Simulation summary

Ga2AlBP4 in R3m; rMS-RPBEl; theoretical E_g: 1.25 eV
I3SbZn3 in #6; PET-OMAD-S (machine-learned potential); minimum optical phonon frequency ω_min at the Γ point (imaginary modes negative): 31.91 1/cm
Cd2HgMgS4 in R3m; r2SCAN; enthalpy of formation: -0.85 eV/atom
CoGaPdTi in #216; HSE12s; theoretical E_g: 0.00 eV
F6MgPb in #225; PBEsol; Poisson's ratio (Hill): 0.302; v_L (polycrystal): 5.161 km s⁻¹; shear sound speed (polycrystalline): 2.749 km s⁻¹; Debye temperature from elastic constants: 358.5 K
copper indium diselenide in #156; r2SCAN; enthalpy of formation: -0.49 eV/atom; vs measured: CuInSe2 (I-42d): formation enthalpy -200 kJ/mol
Cl5CsK4 in #71, keeping the CsRb4Cl5 lattice; HSE06; theoretical smallest valence-to-conduction band gap at the same k-point: 5.935 eV
Cl6CsInK2 in #146, (0001)-plane biaxial strain: -2%; HSE06+BSE; binding energy of the lowest Q = 0 exciton: 1.963 eV; lowest dipole-allowed exciton energy: 3.800 eV; 589 nm refractive index with excitonic contributions included: 1.737
LaNbO6Sr2 in #148; mBEEF; enthalpy of formation: -3.32 eV/atom
CSiSn6 in #156, (0001)-plane biaxial strain: +0.75%; r2SCAN; atomic volume: 28.6 Å³/atom
RhSn2 in #225, (001)-plane biaxial strain: +1%; N12; minimum optical phonon frequency ω_min at the Γ point (imaginary modes negative): 140.1 1/cm
Zr4InC2Se in P-6m2; HSE06 (remark: doubtful: it includes the strain energy of another functional's geometry); enthalpy of formation: -1.14 eV/atom
AsCdPSi in #24, keeping the ZnSiAsP lattice; HSE06; theoretical smallest valence-to-conduction band gap at the same k-point: 2.021 eV
In7As5Sb2 in I-4m2; AM05; atomic volume: 30.2 Å³/atom
BLaNiRh2 in #123; PBEsol; electronic density of states near the Fermi level (within about 0.4 eV): 0.227 states/eV per atom
SnAgGe in F-43m, on the lattice of SnPtGe; HSE06; electronic density of states near the Fermi level (within about 0.2 eV): 0.466 states/eV per atom
aluminum arsenide in #136, under uniaxial strain of -2.4% in the [110] direction; GFN1-xTB (tight binding); atomic volume: 22.8 Å³/atom; vs measured: unstrained AlAs (F-43m): volume 22.67 Å³/atom (diffraction)
AsGaInSb in #156, (11-20)-plane biaxial strain: +1.5%; r2SCAN; energy relative to the unstrained structure: 4.235 meV per atom; direction-averaged in-plane stress σ_ip (positive for tension): 1.603 GPa
silicon diselenide in #164; rVV10; atomic volume: 22.3 Å³/atom; vs measured: SiSe2 (Ibam): volume 28.25 Å³/atom (diffraction)
Mg2PSb3Si2 in #5; HSE06; minimum optical phonon frequency ω_min at the Γ point (imaginary modes negative): 62.02 1/cm
CoNi2Ga in P4/mmm, -3% uniaxial strain along [001]; rVV10; electronic density of states near the Fermi level (within about 0.2 eV): 1.177 states/eV per atom; Fermi velocity averaged over the Fermi surface: 1.876 10⁵ m/s; spin polarization ratio near the Fermi energy: -77.16 %; maximum atom-resolved spin moment: 1.345 Bohr magnetons; energy relative to the unstrained structure: 3.616 meV per atom; σ_uniaxial (tensile > 0): -3.156 GPa
Al3In2N2Sb3 in #160; r2SCAN; volumetric mass density: 5.048 g/cm3; mean distance to the closest neighbouring atom: 2.301 Å; a-axis lattice constant: 3.973 Å; unit-cell parameter c: 50.81 Å; mean bond length between the N site and its 4 nearest neighbours: 2.257 Å
AgCu4In in #65; PBEsol; enthalpy of formation: 0.03 eV/atom
wurtzite zinc selenide, +1% strain along the [11-20] axis, no transverse cell relaxation; r2SCAN (remark: without LO-TO splitting); highest Γ-point phonon frequency: 211 1/cm; vs measured: unstrained ZnSe (zinc blende, F-43m): highest zone-centre phonon 205 cm⁻¹ (powder, 300 K, Raman scattering)